Computed values

With SevenNet-0 (machine-learned potential), we obtain for Cr6CuPt in P-4m2, #115 ((2,2) superlattice) a volume of 12.1 Å^3/atom.
With HSE06, we obtain for Ta2Ti2WRu3 in P4mm, #99 ((2,2) superlattice) a volume of 15.3 Å^3/atom.
With HSE12, we obtain for BaSrMgZnN in Pmmm, #47 ((3,3) superlattice) a volume of 26.0 Å^3/atom.
Calculations on chalcopyrite CdSiAs2 with SevenNet-l3i5+D3(BJ) (machine-learned potential) yield a volume of 23.8 Å^3/atom.
With r2SCAN, we obtain for CsAuSeS in Pmc21, #26 ((2,2) superlattice) a volume of 31.2 Å^3/atom.
With PBEsol, we obtain for ScAgCuIn in F-43m a volume of 17.3 Å^3/atom.
Calculations on Ba2PtCuBi2 in P-6m2, #187 with PET-MAD-S 1.6 (machine-learned potential) yield a volume of 31.2 Å^3/atom.
Calculations on Pd2B in I4/mcm, #140 with PBEsol yield a volume of 11.5 Å^3/atom. As measured, Pd2B (Pnnm) has a volume of 12.47 Å³/atom (diffraction).
With MACE-MPA-0 (machine-learned potential), we obtain for Cs3RbSn4Bi2Sb2 in Cm, #8 ((1,1) superlattice) a volume of 42.0 Å^3/atom.
Calculations on TiCo3 in I4/mmm with MACE-MPA-0 (machine-learned potential) yield a volume of 11.8 Å^3/atom. Experimentally, TiCo3 (Pm-3m) has a volume of 11.80 Å³/atom (diffraction).
Calculations on Nb2Ir2SiGe in P-6m2, #187 with MS-PBEl yield a volume of 15.0 Å^3/atom.
Calculations on CdHgSeS in R-3m (4 + 4 superlattice) with r2SCAN yield a volume of 22.0 Å^3/atom.
Calculations on TaIr5 in C2/m, #12 with PET-OMAD-S (machine-learned potential) yield a volume of 14.5 Å^3/atom.
With optPBE-vdW, we obtain for Nb2Cd3Ir3 in R-3m (1 + 1 superlattice) a volume of 17.2 Å^3/atom.
With MACE-MPA-0 (machine-learned potential), we obtain for MnCr in P4/nmm (4 + 4 superlattice) a volume of 11.7 Å^3/atom.
With r2SCAN, we obtain for Y2NiRh in Pmmn (2 + 2 superlattice) a volume of 21.7 Å^3/atom.